Calculated properties

Task: estimate the DFT (r2SCAN) result for trigonal Ta4Ba5O15 (#164).
Answer: calculated minimum vertical gap between the valence and conduction bands 3.59 eV

Task: estimate the DFT-PBE result for Eu3Sb4S9 (Pnma).
Answer: E_form -0.98 eV atom⁻¹

Experimentally, BaLiB9O15 (R-3c) has a = 10.964, c = 17.033 Å (293 K, diffraction).
Q: What does DFT (r2SCAN) give for rhombohedral BaLiB9O15 (#167)?
A: The unit-cell edge length a is 11.041 angstrom and the lattice constant c is 17.060 angstrom.

In the lab, PbS (Fm-3m) shows a longitudinal speed of sound of 3.77 km/s (galena, mean value for mineral), a transverse speed of sound of 1910 m/s (NaCl type) and a Debye temperature of 225 K (NaCl type, calorimetric).
Task: estimate the r2SCAN+D4 result for galena (PbS).
Answer: compressional wave velocity v_p 3.69 km/s, transverse sound velocity v_t 2.09 km/s and Debye temp. 225 K

Q: What does DFT (r2SCAN) give for monoclinic TaCl4 (#12)?
A: The cohesive energy per atom is 4.16 eV atom⁻¹.

Task: estimate the PBE0 result for cubic ScF3 (#221).
Answer: elastic stiffness c33 254 GPa, elastic stiffness c44 19.4 GPa and elastic stiffness c66 19.4 GPa

Q: What does r2SCANh give for tetragonal Mn2BaSb2 (#139) (remark: in its own antiferromagnetic order)?
A: The net magnetic moment μ is 0.00 Bohr magnetons per atom.

Q: What does PBE0 give for pyrochlore Ti2Y2O7 (remark: the highest polar mode's)?
A: The Γ-point TO mode frequency is 555 cm-1.

Q: What does r2SCAN0 give for CsOs2O6 (Fd-3m)?
A: The E_form is -1.23 eV atom⁻¹.

When Cs3Sb2I9 (P-3m1) is measured, the band gap is 1.95 eV (layered polymorph, powder, UV-vis reflectance).
Q: What does DD-r2SCANH with spin-orbit coupling give for layered Cs3Sb2I9 (after r2SCAN+rVV10 structural relaxation)?
A: The calculated bandgap is 2.12 eV.

In experiments on Tb4GaSbS9 (Aea2), a = 13.53, b = 13.85, c = 14.05 Å (293 K, diffraction, on the paper's own axes).
Task: estimate the revPBE result for Tb4GaSbS9 (Aea2).
Answer: unit-cell edge length a 13.681 angstrom, b-axis length 14.072 angstrom and lattice constant c 14.415 angstrom

Experimentally, SnAu2K2S4 (P-1) has a volume of 26.85 Å³/atom (diffraction).
Q: What does DFT-PBEsol give for triclinic SnAu2K2S4 (#2)?
A: The mean atomic volume is 26.6 Å^3/atom.

In experiments on Sn (Fd-3m), the volume is 34.19 Å³/atom (diffraction).
Q: What does AM05 give for α-Sn (Fd-3m)?
A: The mean atomic volume is 35.2 Å^3/atom.

Task: estimate the DD-r2SCANH with spin-orbit coupling result for tetragonal AuCsCl3 perovskite (#139) (after r2SCAN+rVV10 structural relaxation).
Answer: calculated minimum vertical gap between the valence and conduction bands 0.97 eV

Q: What does r2SCAN+D3 give for Mn5Si3-type Y5Si3?
A: The E_form is -0.81 eV atom⁻¹.

When Ti2MgO5 (Cmcm) is measured, the band gap is 3.6 eV (298 K).
Q: What does CAM-B3LYP give for karrooite (Ti2MgO5) (#63) (geometry optimized with r2SCAN)?
A: The calculated minimum vertical gap between the valence and conduction bands is 7.65 eV.

As measured, Bi4CsTe6 (C2/m) has a band gap of 0.1 eV (approximate value).
Q: What does PBE0 give for monoclinic Bi4CsTe6 (#12)?
A: The calculated bandgap is 1.38 eV.

When Mn2O3 (ζ, perovskite, P-1) is measured, the band gap is 0.45 eV (direct).
Q: What does optB88-vdW give for Mn2O3 (Pbca)?
A: The calculated bandgap is 0.00 eV.

Q: What does DFT-PBE give for hexagonal Co3V (#194)?
A: The net magnetic moment μ is 0.00 Bohr magnetons per atom.

When Bi12SiO20 (I23) is measured, the band gap is 3.25 eV (300 K, photocurrent excitation).
Q: What does HSE06 with spin-orbit coupling give for cubic Bi12SiO20 (#197) (geometry optimized with r2SCAN)?
A: The calculated bandgap is 3.24 eV.

Experimentally, BaCu2GeS4 (P3121) has a band gap of 2.49 eV (UV-vis diffuse reflectance).
Task: estimate the mTASK result for BaCu2GeS4 (P3121) (on the r2SCAN structure).
Answer: calculated bandgap 1.95 eV

Task: estimate the LAK result for BaPd(IO3)4 (P1).
Answer: E_form -0.83 eV atom⁻¹

When Li (Im-3m) is measured, the volume is 21.63 Å³/atom (293 K, diffraction).
Q: What does PBE+D3 give for bcc Li?
A: The mean atomic volume is 18.3 Å^3/atom.

As measured, MoO3 (Pnma) has a highest zone-centre phonon of 994 cm⁻¹ (orthorhombic alpha, powder, micro-Raman).
Task: estimate the r2SCAN+rVV10, harmonic result for alpha-MoO3 (remark: without LO-TO splitting).
Answer: maximum zone-center phonon frequency (no LO-TO splitting) 1058 cm-1